Simulation summary

COS [R3m], at 4 GPa
functional: optPBE-vdW
calculated band gap: 4.12 eV

Cr₂Hf₂C₃ [C2/m]
functional: r²SCAN
calculated band gap: 0.00 eV

SnAg₃Au₃In₅ [P3m1]
functional: r²SCAN
calculated band gap: 0.00 eV

PbHg₂ZnTe₄ [R3m]
functional: DFT-LDA
calculated band gap: 0.50 eV

Sr₂Ti₂Sb₂OF₂ [I4/mmm], -1% biaxial strain in the (001) plane
functional: BLYP
calculated band gap: 0.00 eV

PbGeSi [P3̄m1], +2.4% biaxial strain in the (0001) plane
functional: HSE
calculated band gap: 0.00 eV

ordered Sr₀.₈Ba₀.₂S [I4/m]
functional: HSE
calculated band gap: 3.37 eV

Al₂Se₅ [C2/m], at 3 GPa
functional: M05-2X
calculated band gap: 4.12 eV

Pt2NiPdSe8 [P-1]
functional: HSE12
calculated band gap: 0.00 eV

Sr₅Bi₂OSe [P4/mmm]
functional: r²SCAN
calculated band gap: 1.25 eV

ZrIr₇ [Fm3̄m]
functional: r2SCAN+SOC
calculated band gap: 0.00 eV

HfTi₃C₃Si [R3m], +1% uniaxial strain along [0001]
functional: HSE
calculated band gap: 0.00 eV

C₁₂H₁₂Br₂Cl₂CuN₂ [P1̄]
functional: HSE06+D3
calculated band gap: 2.90 eV

Cs₂GeClBr₃ [Immm], -3% biaxial strain in the (001) plane, other dimensions held
functional: HSE
calculated band gap: 1.64 eV

BaSrHfS4 [Cmmm], +1% biaxial strain in the (001) plane, other dimensions held
functional: r²SCAN
calculated band gap: 1.10 eV

HgO [P3221], +0.75% biaxial strain in the (10-10) plane
functional: DSH
calculated band gap: 3.29 eV
experiment: unstrained HgO (Pnma): band gap 2.19 eV (powder, photoconductivity)